DFT results

- Be₂Zn₃S₄Te in R3m: PBEsol (remark: without LO-TO splitting) top optical phonon 621 cm⁻¹
- W₄Mn₃ in R-3m: SevenNet-0 (machine-learned potential) (remark: without LO-TO splitting) top optical phonon 197 cm⁻¹
- Pd7AuIn4 in P-6m2: PET-OMat-S (machine-learned potential) (remark: without LO-TO splitting) top optical phonon 188 cm⁻¹
- AgAlPbO4 in I-4: MACE-MPA-0 (machine-learned potential) (remark: without LO-TO splitting) top optical phonon 772 cm⁻¹
- Tl2BiSbO8 in Immm: MACE-MPA-0 (machine-learned potential) (remark: without LO-TO splitting) top optical phonon 613 cm⁻¹
- ZrTiSnS₆ in R3: PET-MAD-S 1.6+D3(BJ) (machine-learned potential) (remark: without LO-TO splitting) top optical phonon 362 cm⁻¹
- C₆H₈N₂ in P2₁/c, at 4.5 GPa: PET-MAD-S 1.6+D3(BJ) (machine-learned potential) (remark: without LO-TO splitting) top optical phonon 3179 cm⁻¹
- AgMn₂SbTe₄ in I-42m: SevenNet-l3i5 (machine-learned potential) (remark: not the ground state; without LO-TO splitting) top optical phonon 158 cm⁻¹
- Ba₄AgAu₂Bi in R-3m: PET-OMat-S (machine-learned potential) (remark: without LO-TO splitting) top optical phonon 86 cm⁻¹
- Hf₄Ir₃Au in Pm: SevenNet-l3i5 (machine-learned potential) (remark: without LO-TO splitting) top optical phonon 144 cm⁻¹
- TiMnCoSn in F-43m: BEEF-vdW (remark: without LO-TO splitting) top optical phonon 260 cm⁻¹
- tetragonal CHN in I4mm, at 1.5 GPa: vdW-DF-cx (remark: without LO-TO splitting) top optical phonon 2847 cm⁻¹
- COTe in R3m, +2% uniaxial strain along [11-20]: HSE06+D3 (remark: doubtful: the differences between the cells may be largely numerical noise or rounding; without LO-TO splitting) top optical phonon 2033 cm⁻¹
- Cu₃CoPtNi in P4mm: EAM (force field) (remark: doubtful: it relaxed to a cell whose proportions differ from the given one's by over 8%; without LO-TO splitting) top optical phonon 290 cm⁻¹
- Tb₃ZrP₄ in Cmmm: PET-OMat-S (machine-learned potential) (remark: without LO-TO splitting) top optical phonon 330 cm⁻¹
- C₁₀H₁₀Fe in P2₁/c: r2SCAN+D3(BJ) (remark: without LO-TO splitting) top optical phonon 3247 cm⁻¹ [observed: highest zone-centre phonon = 3101 cm⁻¹ (single crystal, 295 K, ATR-FTIR)]
- C14N2H6SeS in P1, at 3 GPa: rVV10 (remark: without LO-TO splitting) top optical phonon 3185 cm⁻¹
- Ta₆W in C2/m: EAM (force field) (remark: without LO-TO splitting) top optical phonon 170 cm⁻¹
- Nb₂GeAs₃ in P-4m2: PET-MAD-S 1.6 (machine-learned potential) (remark: without LO-TO splitting) top optical phonon 267 cm⁻¹
- MgTiH₆ in R-3: WC (remark: without LO-TO splitting) top optical phonon 1666 cm⁻¹
- InAlPAs in Pmn2₁: MACE-MPA-0 (machine-learned potential) (remark: without LO-TO splitting) top optical phonon 410 cm⁻¹
- Mo5Cr3 in Cmmm: MACE-MPA-0 (machine-learned potential) (remark: without LO-TO splitting) top optical phonon 257 cm⁻¹
- neptunium in P4/nmm, +3.6% biaxial strain in the (001) plane: SevenNet-l3i5 (machine-learned potential) (remark: without LO-TO splitting) top optical phonon 116 cm⁻¹
- K₄SnPb₃Br₁₂ in I4/m: MACE-MPA-0+D3(BJ) (machine-learned potential) (remark: without LO-TO splitting) top optical phonon 173 cm⁻¹
- KHSe in P2₁/m: HSE06 (remark: doubtful: it relaxed to a cell whose proportions differ from the given one's by over 8%; without LO-TO splitting) top optical phonon 2379 cm⁻¹
- NbRuGe in P-6m2: WC (remark: without LO-TO splitting) top optical phonon 280 cm⁻¹
- Co₂WAl₂ in I4/mmm: PET-OMat-S (machine-learned potential) (remark: without LO-TO splitting) top optical phonon 499 cm⁻¹
- CsRbMg₂Bi₂ in P4mm: PET-MAD-S 1.6 (machine-learned potential) (remark: without LO-TO splitting) top optical phonon 247 cm⁻¹
- AuTl in Pnma: HISS (remark: doubtful: it relaxed to a cell whose proportions differ from the given one's by over 8%; without LO-TO splitting) top optical phonon 122 cm⁻¹
- UHg₂ in P6/mmm: HSE06 (remark: doubtful; without LO-TO splitting) top optical phonon 110 cm⁻¹
- HgSnGePAs in Pm: PET-MAD-S 1.6 (machine-learned potential) (remark: without LO-TO splitting) top optical phonon 334 cm⁻¹
- RbKTe₅ in Cm: N12 (remark: without LO-TO splitting) top optical phonon 160 cm⁻¹